Calculated properties

With MACE-MPA-0 (machine-learned potential), we obtain for SrAgNiZn [R3m, #160] a volume of 22.9 Å³ per atom.
With PBEsol+SOC, we obtain for Mn₂CoGe [F-43m, #216] (-0.75% uniaxial strain along [001]) (remark: doubtful) a density of states within about 0.2 eV of the Fermi level of 1.047 states/eV per atom, a largest spin moment on one atom of 3.130 μB and a largest orbital moment on one atom, in size of 0.055 μB.
With rVV10, we obtain for HfTi₂Te₆ [P-31m, #162] a bulk modulus of 33 GPa.
Calculations on PbSe2 [I4/mcm] (at 1 GPa) with LAK yield a calculated band gap of 0.42 eV.
With DFT (r2SCAN), we obtain for Be₅MgS₄Te₂ [P3m1, #156] (remark: without LO-TO splitting) a highest zone-center phonon of 625 cm⁻¹.
With r2SCAN+SOC, we obtain for LaHg3Al [I4mm] a volume of 23.8 Å³ per atom.
With DFT-PBEsol, we obtain for BaTlO₆I [P312, #149] a formation energy of -1.20 eV per atom.
With PBE0-1/3, we obtain for CuInSnTe3Se [P1] a volume of 31.5 Å³ per atom.
With MN12-SX, we obtain for Al₂BAs₃ [P3m1, #156] (at 3 GPa) a calculated band gap of 1.34 eV.
Calculations on MoCo [P4/mmm, #123] (+2% biaxial strain in the (001) plane) with DFT (r2SCAN) yield a lowest optical phonon at the zone centre (negative if imaginary) of 169.6 cm⁻¹.
With DFT (LDA), we obtain for AlCo₃Ge₂ [P6/mmm, #191] a volume of 13.1 Å³ per atom.
Calculations on hcp Ru [P63/mmc] (+3% uniaxial strain along [11-20], other dimensions held) with GFN1-xTB (tight binding) yield a lowest optical phonon at the zone centre (negative if imaginary) of 146.2 cm⁻¹.
Calculations on Cu3AuInSn [P3m1] with r2SCAN+SOC (remark: doubtful: it includes the strain energy of another functional's geometry) yield a formation energy of 0.08 eV per atom.
With HISS, we obtain for AgMg₂AlO₄ [I-42m, #121] a calculated smallest direct gap of 4.490 eV and a hole mass (harmonic mean over directions) of 1.762 m_e.
Calculations on body-centered cubic Nb (+2% biaxial strain in the (001) plane, other dimensions held) with DFT (r2SCAN) yield a resistivity times mean free path, ρλ (in the basal plane) of 4.157 10⁻¹⁶ Ω m², a resistivity times mean free path, ρλ (along c) of 4.033 10⁻¹⁶ Ω m², an energy relative to the unstrained cell of 16.65 meV/atom and a mean in-plane stress, positive in tension of 6.862 GPa.
With DFT (r2SCAN), we obtain for La₂AuAg₃ [Pmm2, #25] a formation energy of -0.46 eV per atom.
Calculations on WTi₃Si₄ [Pmm2, #25] with PET-OMat-S (machine-learned potential) yield a lowest optical phonon at the zone centre (negative if imaginary) of 121.7 cm⁻¹.
With hybrid DFT (HSE06), we obtain for YTaN2O [Fmm2] a calculated smallest direct gap of 2.890 eV. In experiments on YTaN2O (alloy, Pnma), the band gap is 2.1 eV (diffuse reflectance).
With DFT (r2SCAN), we obtain for Si₄C₃Ge [P-43m, #215] (at 3 GPa) a volume of 12.4 Å³ per atom.
With TM, we obtain for TiCrRu5Ir [Amm2] (at 4 GPa) a density of states within about 0.2 eV of the Fermi level of 1.026 states/eV per atom.
With hybrid DFT (HSE06), we obtain for TiNbMoSi₆ [P2, #3] (remark: doubtful: it includes the strain energy of another functional's geometry) a formation energy of -0.58 eV per atom.
Calculations on rutile MoO₂ [P4₂/mnm, #136] with SCAN yield a volume of 11.4 Å³ per atom. In experiments on it, the volume is 11.02 Å³/atom (diffraction).
With rVV10, we obtain for HfSe₃ [P2₁/m, #11] (-1% biaxial strain in the (001) plane) a density of states within about 0.2 eV of the Fermi level of 0.122 states/eV per atom, an energy relative to the unstrained cell of 1.989 meV/atom and a mean in-plane stress, positive in tension of -1.236 GPa.
Calculations on BaInBi [P3m1, #156] with DFT (LDA) yield a hole mass (harmonic mean over directions) of 0.235 m_e.
With DFT (r2SCAN), we obtain for LaPdZnGe₂ [I-4m2, #119] (remark: without LO-TO splitting) a highest zone-center phonon of 229 cm⁻¹.
Calculations on ZrV₃Ru₄ [P4/mmm, #123] with DFT-PBEsol yield a transverse speed of sound in a polycrystal of 2.692 km/s and an elastic Debye temperature of 373.5 K.
With WC, we obtain for ThCr2Si2-type BaRu2As2 [I4/mmm] a density of states within about 0.2 eV of the Fermi level of 0.347 states/eV per atom.
With r2SCAN-L, we obtain for SnTaS₃Se [P3m1, #156] a density of states within about 0.2 eV of the Fermi level of 0.361 states/eV per atom.
With DFT (r2SCAN), we obtain for ordered Mg₀.₄Cd₀.₆S₀.₆Te₀.₄ [R3m, #160] a volume of 28.2 Å³ per atom.
Calculations on WMo5C6 [P-6m2] with hybrid DFT (HSE06) yield a volume of 10.2 Å³ per atom.
Calculations on HfN [P-62m, #189] with TPSS yield a calculated band gap of 0.00 eV. In the lab, HfN (Fm-3m) shows a band gap of 0 eV (a metal, no gap).
With optB88-vdW, we obtain for YSnN₂ [R-3m, #166] a density of states within about 0.2 eV of the Fermi level of 0.740 states/eV per atom and a mean Fermi velocity of 2.840 10⁵ m/s.